Li₂MgCl₂Br₂ (#65); HSE06 (remark: doubtful); direction-averaged hole mass mh (harmonic mean): 1.102 m_e
ordered AlAs₀.₂₅Sb₀.₇₅ (#156); PET-OMat-S (machine-learned potential); volume: 29 Å3/atom
AgAuZnSiTe₄ (#82); HSE06; effective mass of electrons: 0.08 m_e
MgGeS₃ (#148); PBEsol; volume: 19 Å3/atom
SrPtAs (#194); SCAN; volume: 23 Å3/atom
HfTiZnIn (P4mm), +1.2% biaxial strain in the (001) plane; MS-B86bl; volume: 18 Å3/atom
HgSc₂Se₄ (#111), same cell size and shape as HgGa₂Se₄; r2SCAN; calculated direct band gap: 1.283 eV
tetragonal BaPbO₃ (#140), biaxial ε∥ = +2%, (100) plane; r2SCAN; frequency of the lowest Γ-point optical mode (negative values denote imaginary frequencies): -47.11 cm^-1
Ca₂BN₂Cl (#166); r2SCAN; calculated Eg: 3.5 eV; vs measured: Ca2BN2Cl (Pnma): band gap 3.99 eV (powder, diffuse reflectance)
ordered Mg₀.₅Hg₀.₅O (#166), under 16 GPa pressure; HSE06; lattice constant a: 3.040 Å; c lattice constant: 17.81 Å; mass per unit volume: 8.979 g/cm3; avg. NN distance rNN: 1.970 Å; ΔV/V0: -11.97 %
Au₂Cu₂SnSb (#160); r2SCAN; volume: 20 Å3/atom
CaScSe2 (R-3m), on the lattice of CaYSe2; r2SCAN; electrical resistivity at 300 K: 45 uOhm cm
L21 Rh₂CuSn; HSE06 (remark: doubtful: it includes the strain energy of another functional's geometry); ΔHf: -0.5 eV/atom
CaZnAsH (#166); LDA; effective mass of electrons: 0.47 m_e
MgB2GeO6 (R-3); r2SCAN+rVV10; calculated direct band gap: 5.498 eV
LuInF₄ (#15); PBEsol; frequency of the lowest Γ-point optical mode (negative values denote imaginary frequencies): 35.48 cm^-1; average electronic part of the relative permittivity: 3.029; static refractive index n(0) averaged over directions: 1.740
CsCl-type TiRu, applied [001]–[110] shear of +4.5%; PBEsol; frequency of the lowest Γ-point optical mode (negative values denote imaginary frequencies): 217.7 cm^-1
ordered MgSe₀.₆Te₀.₄ (#160); Hartree-Fock+SOC; volume: 31 Å3/atom
AlN, uniaxially strained by +0.5% along [0001]; MEAM (force field) (remark: without LO-TO splitting); ω_max(Γ): 801 cm^-1; vs measured: AlN (F-43m): highest zone-centre phonon 646 cm⁻¹ (film, infrared spectroscopic ellipsometry)
BAl₃P₂Sb₂ (#8); HSEsol+SOC; volume: 22 Å3/atom
Hg₂Mg₄SeTe₅ (#156), +1.6% [112̄0] uniaxial strain, lateral dimensions fixed; GW (G0W0@r2SCAN); calculated Eg: 0.7 eV
Ti₅AlC₂ (#187); r2SCAN; mass per unit volume: 4.297 g/cm3; avg. NN distance rNN: 2.307 Å; lattice constant a: 3.034 Å; c lattice constant: 14.07 Å; average distance from the Ti site to its first coordination shell: 2.553 Å
ordered Mg₀.₅Hg₀.₅SnAs₁.₅P₀.₅ (#1), biaxial ε∥ = +1.5%, (001) plane; PBEsol; frequency of the lowest Γ-point optical mode (negative values denote imaginary frequencies): 37.60 cm^-1
BaTiP₂S₈ (#147), biaxial ε∥ = +3%, (0001) plane; PBEsol (remark: doubtful); static relative permittivity: 31
Pb3Zn2S3Te2 (R3m), on the lattice of Pb3Cd2S3Te2; PBEsol (remark: doubtful: the gap is so narrow that the bands may be crossed or inverted); calculated direct band gap: 0.344 eV
ordered MgZnSn₀.₅Ge₀.₅O₄ (#12); r2SCAN; ΔHf: -2.1 eV/atom
alpha-ZnP₂, +3% biaxial (001) strain at constant perpendicular cell length; HISS; calculated direct band gap: 2.459 eV; vs measured: unstrained ZnP2 (P41212): smallest direct gap 2.46 eV (optical spectra)
Fe₄Ir (#87), uniaxially strained by +3% along [110]; r2SCAN (remark: without LO-TO splitting); ω_max(Γ): 300 cm^-1
PtNi2Pb (I-4m2); PBEsol+DMFT; largest screened d-shell local moment in the paramagnetic phase: 0.283 μB; largest equal-time local magnetic moment of any d shell: 0.994 μB; mass enhancement factor: 1.805
NiRu (#123); TPSS; density of states within about 0.2 eV of the Fermi energy: 1.293 states/eV per atom; average band velocity magnitude at EF: 3.903 10⁵ m/s
Hf2CoZnGe2 (P3m1); r2SCAN; volume: 16 Å3/atom
WSn₂S₅Te (#156); r2SCAN+D3(BJ); mass per unit volume: 5.986 g/cm3; avg. NN distance rNN: 2.601 Å; lattice constant a: 3.422 Å; c lattice constant: 19.40 Å; average distance from the Sn site to its first coordination shell: 2.548 Å